r²SCAN linear response, Monte Carlo run on orthorhombic RbFeO₂ (Ima2) finished: Néel temperature by linear response = 1047 K
DFT (PBE) run on orthorhombic La₂Ir₃Si₂ (Amm2) finished: shear modulus = 42.8 GPa
DFT (PBE) run on half-Heusler LiZnAs (F-43m) finished: energy of formation = -0.53 eV/atom
r2SCAN meta-GGA run on orthorhombic Th₂Ni₃Si₂ (Cmcm) finished: density = 9.25 g/cm³, energy above competing phases = 17 meV/atom, cohesive energy = 5.78 eV/atom, states at Fermi level = 0.85 per eV per atom
r²SCAN+D3 run on monoclinic Mg(OH)₂·H₂O (Cc) finished: energy of formation = -1.54 eV/atom
PBE+U linear response, mean field run on tetragonal RbFeF₄ (P4/mbm), transition: Néel finished: mean-field Néel temperature by linear response = 382 K
r2SCAN meta-GGA run on tetragonal CsRh₂As₂ (I4/mmm) finished: volume = 24.0 Å³/atom
r2SCAN meta-GGA run on monoclinic Zr₂O₃Se (P2₁/m) finished: energy of formation = -3.15 eV/atom
r2SCAN meta-GGA run on cubic LiCoPd₂ (Fm3̄m) finished: density = 8.68 g/cm³, energy above competing phases = 70 meV/atom, cohesive energy = 3.81 eV/atom, states at Fermi level = 0.43 per eV per atom
r2SCAN meta-GGA run on double perovskite Ca₂AlNbO₆ finished: density = 4.44 g/cm³, energy above competing phases = -26 meV/atom, cohesive energy = 6.41 eV/atom
r2SCAN meta-GGA run on triclinic RbAlW₂O₈ (P1̄) finished: energy of formation = -2.57 eV/atom
r²SCAN+rVV10 run on orthorhombic CuHgI₃ (C222₁) finished: volume = 34.4 Å³/atom
r2SCAN meta-GGA run on trigonal Rb₂CuCrCl₆ (P3̄m1) finished: magnetisation μ0M in r2SCAN = 0.00 T
r2SCAN meta-GGA run on hexagonal Hf₆FeGa₂ (P6̄2m), without spin polarization finished: shear modulus = 59 GPa, Young's modulus = 152 GPa
r²SCAN0 run on triclinic CsB₂F₇ (P1) finished: volume = 16.8 Å³/atom
r²SCAN+rVV10 run on orthorhombic BaYAgTe₃ (Cmcm) finished: volume = 32.0 Å³/atom; vs observed: volume = 31.42 Å³/atom (diffraction)